DFT results

BLYP+D3(BJ) predicts that Ga3Al2N5 in R3m (+1.5% biaxial strain in the (0001) plane, other dimensions held) has a calculated E_g^dir of 2.408 eV. Measurements on Al0.4Ga0.6N (alloy, wurtzite, P63mc) find a band gap of 4.22 eV (film, 295 K, optical transmission).
PET-OMat-S (machine-learned potential) predicts that MoW2O9 in Cmmm has a shear modulus (VRH average) of 107.2 GPa and an aggregate Young's modulus Y (VRH) of 264.0 GPa.
revPBE predicts that Ni3CdO4 in Pm-3m has a mean density of states in a window of roughly ±0.2 eV centred on E_F of 0.208 states/eV per atom, a near-E_F spin polarization of -69.51 % and a largest local magnetic moment (spin contribution) of 1.618 μB.
DFT (PBE) gives TiBa3O5 in I4/mcm (+1% (110) biaxial strain) a unit-cell edge length a of 7.429 Å, a cell length c of 12.10 Å, a density of 5.370 g/cm3, an average nearest-neighbor distance of 2.249 Å, a shortest O–neighbor distance in the first coordination shell of 1.828 Å and a d_max from O to its first coordination shell of 3.025 Å.
DFT (r2SCAN) predicts that Sr3AlAs3 in Cmce (-1.5% uniaxial strain along [100]) has a volume of 28.6 Å³/atom. In the lab, unstrained Sr3AlAs3 (Cmce) shows a volume of 28.48 Å³/atom (200 K, diffraction).
PBE+U predicts that FeMn4Na5O10 in R-3m has a magnetic moment per atom of 1.05 μB/atom.
PET-OMat-S (machine-learned potential) gives SnNiCoSi in P4mm (-0.5% (001) biaxial strain) a volume of 14.0 Å³/atom.
DFT (PBE) gives Cu2Ba3As4 in C2/m a calculated energy band gap of 0.00 eV.